At the MACE-MPA-0 (machine-learned potential) level, lanthanum cobalt aluminum oxide (La$_2$CoAlO$_6$) [R$\bar{3}$] shows a VRH shear modulus G of 31.34 GPa, a polycrystalline Young's modulus (Hill) of 87.43 GPa, a C11 of 218.6 GPa, a C12 of 111.9 GPa, a C13 of 81.45 GPa and a C33 of 260.8 GPa.
According to PET-MAD-S 1.6 (machine-learned potential), strontium gold antimonide (Sr$_4$Au$_3$Sb) [I4/mmm] has a VRH shear modulus G of 23.78 GPa, a polycrystalline Young's modulus (Hill) of 59.46 GPa, a C11 of 68.24 GPa, a C12 of 27.10 GPa, a C13 of 22.42 GPa and a C33 of 77.00 GPa.
According to DFT (r2SCAN), Ag2HgSiSSe3 [Cm] has a volume per atom of 24.8 Å³ per atom.
According to r2SCAN+D3(BJ), CH$_4$N$_2$O [P2$_1$2$_1$2] (at a pressure of 0.5 GPa) (remark: doubtful) has an effective mass of electrons of 1.91 m_0.
At the DFT (r2SCAN) level, the V-Pd-Au compound V$_2$Pd$_3$Au$_3$ [Fmmm] shows a K$_0$ of 143 GPa.
At the HISS level, barium copper cadmium telluride (Ba$_2$Cu$_2$Cd$_2$Te$_5$) [P$\bar{1}$] shows a theoretical band gap of 1.84 eV.
At the MACE-MPA-0 (machine-learned potential) level, the W-Ru compound W$_3$Ru$_2$ [R$\bar{3}$m] shows a formation energy from the elements of 0.27 eV/atom.
At the DFT-LDA level, rubidium hafnium sulfide (Rb$_4$HfS$_4$) [I$\bar{4}$2m] (at a pressure of 4 GPa) shows a volume per atom of 30.9 Å³ per atom.
At the DFT (r2SCAN) level, strontium zirconium oxide (SrZrO$_3$) [Cmcm] (under +1.8% shear between [100] and [001]) shows an effective mass of electrons of 0.62 m_0.
According to r2SCAN+rVV10, PtSSe [P6$_3$mc] has a formation energy from the elements of -0.47 eV/atom.
According to DFT (r2SCAN), TaBaSbO$_6$ [P312] has a median photon energy of the optical transitions of 9.324 eV.
At the r2SCAN+D3(BJ) level, C7H4NiO2S7 [C2/c] shows a harmonic average of the effective mass of holes over crystal directions of 3.966 m_0.
According to DFT (r2SCAN), barium lead gold arsenide (BaPbAu$_2$As$_2$) [P$\bar{3}$m1] has a volume per atom of 25.5 Å³ per atom.
According to PBEsol+SOC, the Ta-Pt-Co-Zn compound TaPtCoZn [F$\bar{4}$3m] (remark: not the ground state) has a density of states within about 0.2 eV of the Fermi energy of 0.750 states/eV per atom, a max. atomic spin moment m$_s$ of 1.181 μB and a maximum absolute site-resolved orbital moment m$_{orb}$ of 0.062 μB.
At the DFT (PBEsol) level, Cu$_6$SbSn [P$\bar{6}$m2] shows a volume per atom of 14.0 Å³ per atom.
According to DFT (PBEsol), Mg4PbP2Sb2 [P4/mmm] (on the lattice of Mg4PbP2As2) (remark: doubtful: the average over energy may be far from the value at the Fermi level itself, and can even change the other way) has a density of states within about 0.2 eV of the Fermi energy of 0.537 states/eV per atom.
At the hybrid DFT (HSE06) level, CuCr5Se8 [F-43m] shows a magnetic moment of 1.07 μB per atom.
According to DFT (PBEsol), the Fe-Ir compound FeIr$_2$ [P2$_1$/m] has a density of states within about 0.4 eV of the Fermi energy of 1.089 states/eV per atom and a max. atomic spin moment m$_s$ of 2.228 μB.
According to rev-vdW-DF2, a two-dimensional structure of palladium niobium sulfide (PdNb$_2$S$_6$) has a density of states within about 0.2 eV of the Fermi energy of 0.166 states/eV per atom.
At the DFT (r2SCAN) level, scandium platinum arsenide (ScPt$_5$As) [P4/mmm] (cell parameters taken from YPt$_5$As) shows a ⟨d$_{NN}$⟩ of 2.661 Å and a Sc-site bond length averaged over the 12 nearest neighbours of 2.867 Å.
At the OFR2 level, the Au-Zn-Cu compound Au$_{12}$Zn$_3$Cu [Im$\bar{3}$m] shows a theoretical band gap of 0.00 eV.
According to rev-vdW-DF2, SnAu2Br8 [P-1] has a formation energy from the elements of -0.47 eV/atom.
According to HSE06+D3, beta-PbO (under uniaxial strain of -0.8% in the [001] direction) has a theoretical band gap of 3.07 eV. Experimentally, unstrained PbO (Pbcm) has a band gap of 2.7 eV (at an unstated temperature).
At the DFT (r2SCAN) level, La$_2$Si$_2$O$_7$ [C2/m] shows a mass per unit volume of 4.587 g/cm^3, a ⟨d$_{NN}$⟩ of 1.772 Å, a unit-cell parameter a of 7.262 Å, a cell length b of 9.486 Å, a lattice parameter c of 4.772 Å and a β (conventional cell) of 100.8 degrees. Experiment gives La2Si2O7 (type G (pseudo-orthorhombic, P21/n), P21/c) a density of 4.61 g/cm³ (powder, 293 K, pycnometer).
At the DFT (PBEsol) level, ordered CsCaAs$_{0.25}$P$_{0.25}$Sb$_{0.5}$ [Ama2] shows a volume per atom of 38.4 Å³ per atom.
According to DFT-LDA, vanadium tungsten silicide (VW$_2$Si$_6$) [Immm] (at a pressure of 16 GPa) has a density of states within about 0.2 eV of the Fermi energy of 0.286 states/eV per atom.
According to hybrid DFT (HSE06), RbB3S5 [P1] (on the lattice of KB3S5) has a theoretical minimum direct band gap of 3.617 eV.
According to DFT (r2SCAN), the Ti-Rh compound TiRh$_7$ [Fm$\bar{3}$m] (ε$_{biax}$ = -2% in the (110) plane) has an average of the two in-plane principal stresses (tension taken as positive) of -12.25 GPa.
According to DFT (PBEsol), the Hf-Zr-Ti-Pd compound Hf$_3$Zr$_2$TiPd$_6$ [Cmm2] has a formation energy from the elements of -0.59 eV/atom.
At the DFT (r2SCAN) level, ordered Hf$_{0.25}$Zr$_{0.75}$O$_2$ [I$\bar{4}$2m] (ε$_{biax}$ = -0.75% in the (100) plane) shows a photon energy at which the absorption coefficient reaches 10 μm⁻¹ of 5.042 eV, a spectral reflectance at 589 nm of 15.26 %, a real refractive index (589 nm) of 2.282, a 589 nm extinction coefficient of 0.000, a real refractive index (193 nm) of 2.946 and a 193 nm extinction coefficient of 0.940.
At the PBEsol+DMFT level, the V-Fe compound VFe$_8$ [I4/mmm] shows a largest persistent d-electron local moment in the paramagnet of 1.652 μB and a max. d-shell μ$_{inst}$ of 2.276 μB.
According to WC, the Mn-Ir-Ga compound MnIr$_2$Ga [Fm$\bar{3}$m] has a magnetic moment of 1.01 μB per atom.